DFT results

PBEsol predicts that Sr4As2O in I4/mmm has a lattice constant a of 4.817 Å, a lattice constant c of 16.20 Å, a density of 4.560 g/cm³ and a mean distance to the nearest neighbour of 2.718 Å. Experimentally, Sr4As2O (I4/mmm) has a = 4.831 Å. PBE gives KInP2Te7 in C2 (remark: doubtful: it includes the strain energy of another functional's geometry) an energy of formation of -0.1 eV/atom. PBEsol gives ordered CdS₀.₅Te₀.₅ in P3m1, #156 (+2% isotropic strain within the (0001) plane) (remark: doubtful: the gap is so narrow that the bands may be crossed or inverted) a computed smallest direct gap of 0.082 eV. PBEsol predicts that Ga₄In₃Sb₇ in R3m, #160 has a computed band gap of 0.0 eV. PBE predicts that Cd₄ClIP₆ in C2, #5 (-0.8% isotropic strain within the (010) plane) has a computed band gap of 1.1 eV. PBE predicts that Ga₂InO₆Y in Cm, #8 (ε_[100] = -1.2%, uniaxial) has a computed smallest direct gap of 1.983 eV. PBE gives BiGeSbTe₄ in I4̄m2, #119 a volume of 33 Å³/atom. EAM (force field) gives AlCu in Pm3̄m, #221 a volume of 14 Å³/atom. In the lab, AlCu (C2/m) shows a volume of 14.03 Å³/atom (diffraction). PBE gives CdFeSm₄ in F4̄3m, #216 a volume of 27 Å³/atom. vdW-DF-C09 gives Mn₂PdZn in P4/mmm, #123 a computed band gap of 0.0 eV. PBE predicts that ErLa₂Mn₆Si₆ in I4/mmm, #139 has an energy of formation of -0.6 eV/atom. PBE+D3(BJ) predicts that MoNbSe₂Te₂ in P6̄m2, #187 has an energy of formation of -0.5 eV/atom.